## LaPtSb (P63/mmc)
DFT-r2SCAN results
ΔH_f: -1.33 eV/atom

## NaBiTc2O6 (R3)
r2SCAN+rVV10 results
ΔH_f: -1.66 eV/atom

## K3Na3As2 (Pn-3m)
DFT-HSE06 results
calculated bandgap: 1.09 eV

## BaSr2AlO4F (I4/mcm)
AFQMC on the volume (against r2SCAN) results
ΔV/V (AFQMC − DFT): -0.7 %

## Cs2NiSbP (P2_1/m)
DFT-r2SCAN results
total magnetic moment per atom: 0.00 μB per atom

## LuHgAsTe (P3m1)
r2SCAN+rVV10 results
bulk elastic modulus: 60 GPa

## Pd3In2Bi4 (P4/mmm)
DFT-r2SCAN results
bulk elastic modulus: 51 GPa

## erbium aluminate (Cmcm)
DFT-r2SCAN results
remark: 4f levels left out
calculated bandgap: 3.75 eV

## barium pentafluoroaluminate (P2_12_12_1)
an optimally tuned hybrid (PBE-based) results
optimally tuned α_SR: 46.5 %
Wannier function spread (tuning orbital): 0.58 Å²

## Li2MgNi2O5 (Cm)
r2SCAN+U results
average volume per atom: 8.5 Å³/atom

## SrZnSb2 (Imm2)
DFT-r2SCAN results
total magnetic moment per atom: 0.00 μB per atom

## Mg3InB (Pm-3m)
DFT-r2SCAN results
total magnetic moment per atom: 0.00 μB per atom

## NiAlGe (I4/mmm)
DFT-r2SCAN results
total magnetic moment per atom: 0.00 μB per atom

## NdSmO3 (Cmc2_1)
DFT-r2SCAN results
remark: 4f moments left out
total magnetic moment per atom: 0.00 μB per atom

## Ba7O4I6 (C2/m)
r2SCAN+rVV10 results
O p-orbital contribution to the top of the valence band: 83 %

## LiMn2F5 (I-42m)
DFT-r2SCAN results
ΔH_f: -2.53 eV/atom

## Cs2NaP7 (P1)
DFT-r2SCAN results
ΔH_f: -0.49 eV/atom

## Ag3CoCl8 (R-3)
PET-OMat results
(∂P/∂T)_V at room temperature (MLIP): 0.13 MPa/K

## Rb2HgGeO4 (I-4)
HSE06 with spin-orbit coupling results
difference between the direct and fundamental band gaps (HSE06+SOC): 0.00 eV
E_g(HSE06) − E_g(HSE06+SOC): 0.03 eV

## MnO2 (I41/amd)
DFT-r2SCAN results
ΔH_f: -1.92 eV/atom
experiment: MnO2 (P42/mnm): formation enthalpy = -520 kJ/mol (298 K, Kubaschewski thermochemical tables)

## InSiI5 (P2_1/m)
r2SCAN+rVV10 results
ΔH_f: -0.45 eV/atom

## Co6H (C2/m)
DFT-r2SCAN results
calculated bandgap: 0.00 eV

## magnesium superoxide (I4/mmm)
r2SCAN+rVV10 results
density ρ: 2.95 g cm⁻³
E_hull (compound itself excluded from the hull): 317 meV/atom
cohesive energy (E_coh): 3.58 eV/atom
Fermi-level density of states: 0.20 per eV per atom

## LiPdF4 (I4_1md)
DFT-r2SCAN results
total magnetic moment per atom: 0.00 μB per atom